First-principles data

With HSE06, we obtain for TiHfCN (Pmm2) (on the lattice of TiNbCN) a calculated band gap of 0.00 eV. Calculations on tetragonal yttrium dicarbide (No. 139) (-2% biaxial strain in the (001) plane) with HSE06 yield a calculated band gap of 0.00 eV. Experiment gives unstrained YC2 (CaC2 type (C11a), body-centred tetragonal, I4/mmm) a band gap of 0 eV (a metal, no gap). With HSE06, we obtain for LuScCu2O4 (P-3m1) a calculated band gap of 3.81 eV. With SCAN, we obtain for cubic MgIrPtZn (No. 216) a calculated band gap of 0.00 eV. Calculations on trigonal PbHgSSe (No. 156) with WC yield a calculated band gap of 0.84 eV. With HSE12, we obtain for cubic VCu3 (No. 221) a calculated band gap of 0.00 eV. Calculations on tetragonal LaCo2B2 (No. 139) (at 6 GPa) with LDA yield a calculated band gap of 0.00 eV. When LaCo2B2 (I4/mmm) at ambient pressure is measured, the band gap is 0 eV (metallic, no gap). With r²SCAN-L, we obtain for OsO2 (P42/mnm) a calculated band gap of 0.00 eV. Calculations on tetragonal InSb2O4Br (No. 123) with r2SCAN yield a calculated band gap of 1.38 eV. With HSE12, we obtain for monoclinic Mg4Zn2S4TeSe (No. 8) a calculated band gap of 3.86 eV. Calculations on tetragonal Ba2V2Se2OF2 (No. 139) (+1.5% uniaxial strain along [100], other dimensions held) with HSE06 (remark: not the ground state) yield a calculated band gap of 1.73 eV. Calculations on trigonal Pd2AgS3 (No. 164) with TPSSh yield a calculated band gap of 0.51 eV. With GLLB-SC, we obtain for orthorhombic ordered Sc0.5In0.25Ga0.25N (No. 38) (-1.2% uniaxial strain along [100]) a calculated band gap of 2.81 eV. With r2SCAN, we obtain for orthorhombic Ge2SiC (No. 25) a calculated band gap of 0.00 eV. Calculations on Ga2Te5 (I4/m) (+2.4% biaxial strain in the (001) plane, other dimensions held) with HSE06 yield a calculated band gap of 1.74 eV. Experimentally, Ga2Te5 (I4/m) has a smallest direct gap of 1.36 eV (film, optical absorption corrected for scattering). With HSE06, we obtain for monoclinic indium oxyfluoride (InOF) (No. 14) (remark: doubtful) a calculated band gap of 2.78 eV. Calculations on orthorhombic ordered TlOCl0.5I0.5 (No. 25) with r²SCAN+rVV10 (remark: doubtful: the gap is so narrow that the bands may be crossed or inverted) yield a calculated band gap of 0.09 eV. With rSCAN, we obtain for hexagonal ScAl2N3 (No. 187) (-0.75% uniaxial strain along [1-100]) a calculated band gap of 2.83 eV. With PBEsol, we obtain for trigonal ZrSiC2 (No. 156) (at 5 GPa) a calculated band gap of 0.78 eV. Calculations on wurtzite gallium(III) nitride (No. 186) (+4.5% shear strain between [11-20] and [1-100]) with mBJ yield a calculated band gap of 2.99 eV. In experiments on unstrained GaN (hexagonal, P63mc), the band gap is 3.4 eV. Calculations on monoclinic ordered Hf0.5Zr0.5Ta0.5Nb0.5Ge (No. 15) with r2SCAN yield a calculated band gap of 0.00 eV. Calculations on tetragonal Cd4Bi2O (No. 139) with WC yield a calculated band gap of 0.00 eV. With HSE06, we obtain for cubic NbNi2In (No. 225) a calculated band gap of 0.00 eV. Calculations on trigonal CaLaPd2As2 (No. 164) (+3.6% uniaxial strain along [11-20], other dimensions held) with HSE12s+SOC yield a calculated band gap of 0.00 eV.